DFT results

Within PBEsol, CdSnSe$_2$ (P4/mmm) is found to have a V/N of 24.2 Å3/atom.
CrAu$_4$ (C2/m) (under biaxial strain of +4.5% in the (001) plane) was studied in HISS, where its V/N equals 17.8 Å3/atom.
InGaO$_3$ II (under an applied pressure of 3 GPa) was studied in LDA, where its V/N equals 11.1 Å3/atom. Measurements on InGaO3 (P63/mmc) at ambient pressure find a volume of 11.42 Å³/atom (diffraction).
Within PET-MAD-S 1.6+D3(BJ) (machine-learned potential), Sn$_3$S$_5$Se (Cm) is found to have a V/N of 23.4 Å3/atom.
Pt$_3$Al (I4/mcm) was studied in r²SCAN, where its V/N equals 14.8 Å3/atom.
Sr$_2$Se$_3$S$_3$ (P1) was studied in PBEsol, where its V/N equals 25.4 Å3/atom.
TaPtZn$_2$ (P4mm) was studied in PBEsol, where its V/N equals 14.7 Å3/atom.
Mg$_2$Hg$_3$Se$_3$Te$_2$ (R3m) (under biaxial strain of -1.5% in the (0001) plane) was studied in HSE06, where its V/N equals 30.1 Å3/atom.